## rock-salt cadmium(II) telluride [Fm-3m]
PET-OMat-S (machine-learned potential) results
average volume per atom: 28.9 Å³ per atom
experimental value: CdTe (F-43m): volume 34.01 Å³/atom (diffraction)

## Hf2Ti2Te3Se3 [Pm], 1 + 1 superlattice
DFT (r2SCAN) results
electronic DOS in a window of about ±0.4 eV centered on the Fermi energy: 0.599 states/eV per atom

## Nb2Al3Pt3 intermetallic [Pmmm], (1,1) superlattice
DFT (PBEsol) results
average volume per atom: 15.4 Å³ per atom

## TiCdMg2 intermetallic [P4/mmm]
SevenNet-0 (machine-learned potential) results
G_VRH: 15.04 GPa
E_VRH: 41.21 GPa
elastic constant C11: 65.09 GPa
elastic constant C12: 53.43 GPa
elastic constant C13: 44.00 GPa
elastic constant C33: 63.44 GPa

## Re2S2TeSe [Imm2], (1,1) superlattice
DFT (r2SCAN) results
average bond length from Se to its 3 closest atoms: 2.666 angstrom

## Ti6TeS [C2/m], (2,2) superlattice
PET-OMAD-S (machine-learned potential) results
average volume per atom: 16.3 Å³ per atom

## HfTaMn2 intermetallic [P4/mmm]
DFT (r2SCAN) results
cell parameter a: 3.089 angstrom
c-axis lattice parameter: 6.203 angstrom
D_calc: 13.16 g/cm3
average nearest-neighbor distance: 2.660 angstrom
average bond length from Ta to its 8 closest atoms: 2.640 angstrom

## Mn2Mo2Fe intermetallic [P4/m], (1,1) superlattice
DFT (r2SCAN) results
remark: doubtful
total magnetic moment per atom: 0.99 μB/atom

## TiTcPdAl intermetallic [F-43m]
PBEsol+DMFT results
largest paramagnetic-state d-shell local moment at long times: 0.062 Bohr magnetons
highest instantaneous on-site magnetic moment of the d electrons: 1.595 Bohr magnetons

## LaCuAuGaGe [P-4m2], (2,2) superlattice
DFT (r2SCAN) results
D_calc: 9.172 g/cm3
average nearest-neighbor distance: 2.687 angstrom
cell parameter a: 4.346 angstrom
c-axis lattice parameter: 10.38 angstrom
average bond length from Ge to its 5 closest atoms: 2.543 angstrom
average bond length from Ga to its 5 closest atoms: 2.547 angstrom

## La2FeRuAl6 [P4/mmm], 1 + 1 superlattice
N12 results
average volume per atom: 19.4 Å³ per atom

## CrB-type YGe [Cmcm]
WC results
electronic DOS in a window of about ±0.4 eV centered on the Fermi energy: 0.523 states/eV per atom